According to HSE06, rhombohedral TlKCl$_2$ [R$\bar{3}$m, #166] has a computed bandgap of 4.71 eV.
According to r2SCAN, MgCd2ZnSe4 [Pm] (at 2 GPa) has a largest Mg–ligand distance in the first coordination shell of 2.587 angstrom and a volumetric change of -3.427 %.
At the PET-OMat-S (machine-learned potential) level, HfRh [Cmcm] (remark: without LO-TO splitting) shows a maximum zone-center phonon frequency (no LO-TO splitting) of 183 cm^-1.
At the PET-OMat-S (machine-learned potential) level, trigonal MgHgZn$_2$S$_4$ [P3m1, #156] shows a c$_{44}$ of 19.80 GPa, a ν (Hill average) of 0.326, a polycrystalline longitudinal sound velocity of 4.486 km s⁻¹, a transverse wave speed c$_T$ in a polycrystalline solid of 2.277 km s⁻¹ and a θ$_D$^el of 269.1 K.
According to rev-vdW-DF2, monoclinic YScSi$_2$O$_7$ [C2, #5] (remark: doubtful: it includes the strain energy of another functional's geometry) has an alloy formation enthalpy from the C2/m parent compounds Y$_2$Si$_2$O$_7$ and Sc$_2$Si$_2$O$_7$ of -1.858 meV per atom.
According to PBEsol, orthorhombic MgCd$_2$S$_3$ [Cmc2$_1$, #36] has a computed bandgap of 1.82 eV.
At the PBEsol level, rhombohedral Sn$_8$S$_3$SeTe$_4$ [R$\bar{3}$m, #166] shows a c$_{44}$ of 50.13 GPa, a ν (Hill average) of 0.259, a polycrystalline longitudinal sound velocity of 3.906 km s⁻¹, a transverse wave speed c$_T$ in a polycrystalline solid of 2.227 km s⁻¹ and a θ$_D$^el of 244.3 K.
At the PBEsol level, CdSiAs2 [P-4m2] (remark: without LO-TO splitting) shows a maximum zone-center phonon frequency (no LO-TO splitting) of 407 cm^-1.
According to G0W0+BSE, tetragonal BaSiN$_2$ [I$\bar{4}$2d, #122] has a refractive index at 589 nm including excitonic effects of 2.527.
At the PBEsol level, indium phosphide (InP) shows a computed direct band gap of 0.557 eV. When it is measured, the band gap is 1.42 eV (Varshni fit to 0 K).
At the r2SCAN+rVV10 level, gamma′-tetracobalt nitride (under biaxial strain of +3% in the (111) plane, other dimensions fixed) shows a magnetic moment per atom of 1.37 μB per atom.
At the LDA level, orthorhombic AgAuCuZn [Pmmm, #47] (in the RhAuCuZn lattice) (remark: doubtful: it relaxed to a cell whose proportions differ from the given one's by over 8%) shows a mean density of states in a window of roughly ±0.2 eV centred on E$_F$ of 0.264 states/eV per atom and an average Fermi velocity of 10.75 10⁵ m/s.
According to HSE06, monoclinic Cd$_3$In$_2$GaAs$_3$S$_3$ [Cm, #8] has an electron effective mass of 0.08 m_0.
According to HISS, orthorhombic cobalt monoboride (CoB) [Pnma, #62] ((001)-plane biaxial strain: +1.6%) has a lowest q = 0 optical phonon frequency ν$_{opt}$ (minus sign if imaginary) of 177.8 cm^-1.
According to LDA, monoclinic Ca$_2$SnSeS$_2$ [C2, #5] has an alloy formation enthalpy from the Immm parent compounds Ca$_2$SnS$_3$ and Ca$_2$SnSe$_3$ of 7.688 meV per atom.
According to PBEsol, InAl5P3Bi3 [P3m1] has an atomic volume of 26.4 A^3/atom.
At the PBEsol level, orthorhombic TaCu [Pmmn, #59] shows a mean density of states in a window of roughly ±0.2 eV centred on E$_F$ of 0.472 states/eV per atom, an average Fermi velocity of 4.286 10⁵ m/s, a G$_{Hill}$ of 75.58 GPa, a VRH Young's modulus of 200.6 GPa, a ħω_p (directional average) of 4.288 eV and a ρ × λ (directional average) of 13.58 10⁻¹⁶ Ω m².
According to vdW-DF2, Y2InN [P63/mmc] (remark: doubtful: it includes the strain energy of another functional's geometry) has an E$_f$ of -1.05 eV atom⁻¹.
At the r2SCAN level, hexagonal Mg$_6$InSn [P$\bar{6}$m2, #187] shows an atomic volume of 22.2 A^3/atom.
At the HSE12s level, tetragonal aluminum niobate (AlNbO$_4$) [I4$_1$md, #109] shows a θ$_D$^el of 778.9 K.
According to TASK, triclinic MgCdGe$_2$P$_3$As [P1, #1] has a computed bandgap of 2.01 eV.
According to PET-OMAD-S (machine-learned potential), rhombohedral bismuth indate (BiInO$_3$) [R3c, #161] (remark: without LO-TO splitting) has a maximum zone-center phonon frequency (no LO-TO splitting) of 584 cm^-1.
At the GW (G₀W₀@r2SCAN) level, wurtzite BeSe [P63mc] (+1.5% shear strain between [1-100] and [11-20]) shows a computed bandgap of 4.52 eV. In experiments on unstrained BeSe (F-43m), the band gap is 4.0 eV.
At the PBEsol level, tetragonal InAl$_3$P$_2$As$_2$ [P$\bar{4}$m2, #115] (uniaxial [110] strain of +1%) shows an energy relative to the unstrained structure of 0.502 meV per atom and a uniaxial stress (+ tensile, − compressive) of 0.725 GPa.